Calculated properties

HgZnAu2Ca3Sr3 [Amm2, no. 38] / PBEsol / calculated band gap 0.00 eV
barium disilicide [Pnma, no. 62] / PET-OMat-S+D3(BJ) (machine-learned potential) / formation energy -0.35 eV/atom [experiment: formation enthalpy -140 kJ/mol (powder, Knudsen effusion vapour pressures)]
Cd2AsBr [P3m1, no. 156] / PBEsol / calculated band gap 0.00 eV
Pb4Se3S [Pm-3m, no. 221] / PBEsol / elastic Debye temperature 209.0 K
Al3N2As [Imm2, no. 44], (100) face, 6.6 Å thin film / PBEsol (remark: doubtful: it includes the strain energy of another functional's geometry) / surface energy 1.10 J/m2
Co2Cu [I4/mmm] / PBE / lattice constant a 2.546 Å / lattice constant c 10.46 Å
B4 zinc oxide, (10-10) face, 8.4 Å thin film / PBEsol / electron affinity 4.85 eV [experiment: electron affinity 4.6 eV ((10-10) face)]
Bi2Sb4Se2Te7 [C2/m], sheet, 2 layers / PBE+D3(BJ) / ionization potential 4.82 eV
yttrium indium oxide [R32, no. 155], neutral missing O atom (site 2 of 2), 30-site supercell, all Δμ = 0 relative to the elemental phases / r2SCAN / formation energy 4.77 eV
Zn5S2Se2Te [I-4m2, no. 119] / PBE / lowest optical phonon at the zone centre (negative if imaginary) 37.01 cm⁻¹
WC-type tantalum carbide / PBE / lattice constant a 3.055 Å / lattice constant c 2.878 Å / density 13.77 g/cm³ / mean distance to the nearest neighbour 2.276 Å / shortest distance between two atoms 2.276 Å [experiment: TaC (cubic, Fm-3m): density 14.5 g/cm³ (293 K)]
MoW2S4Se2 [Cm, no. 8] / PET-OMat-S+D3(BJ) (machine-learned potential) / bulk modulus 56 GPa
rock-salt strontium selenide, (110) face, 13.2 Å thin film / PBE0@PBE / calculated band gap 3.47 eV [experiment: bulk SrSe (NaCl structure, Fm-3m): band gap 3.81 eV (2 K, indirect, X-Gamma)]
In4AsPSb2 [Pm, no. 6] / PBEsol / energy of mixing from In2AsSb and In2PSb in the P3m1 structure -0.085 meV/atom
dhcp aluminum, (0001) face, 7.1 Å thin film / r2SCAN / work function 3.87 eV [experiment: Al (Fm-3m): work function 4.1 eV (gate electrode metal)]
SnGe2SeTe2 [P3m1, no. 156] / LDA / volume 26.0 Å³/atom
lithium [Cmcm, no. 63] / LAK / density of states within about 0.4 eV of the Fermi level 0.415 states/eV per atom
PdZn [R-3m], (11-20) surface, 5.7 Å film / PBE (remark: doubtful: it includes the strain energy of another functional's geometry) / surface energy 1.18 J/m2
ScAlO3 [R32, no. 155] / SCAN / calculated band gap 5.01 eV
orthorhombic germanium monosulfide, nanosheet, thickness of 3 layers / rev-vdW-DF2 (remark: doubtful) / cleavage energy 0.51 J/m2
gallium phosphate [C2221, no. 20], (110) face, 9.7 Å thin film / HSE06@PBE / ionization potential 9.41 eV
N-phase sodium niobate, N at the O position, substituted fraction x = 1/18 / PBE / substitution energy 5.17 eV
Sn2TeS2Se [Cm, no. 8] / LDA / volume 24.7 Å³/atom
SnHfSe3S [P1, no. 1] / PBEsol / calculated band gap 0.00 eV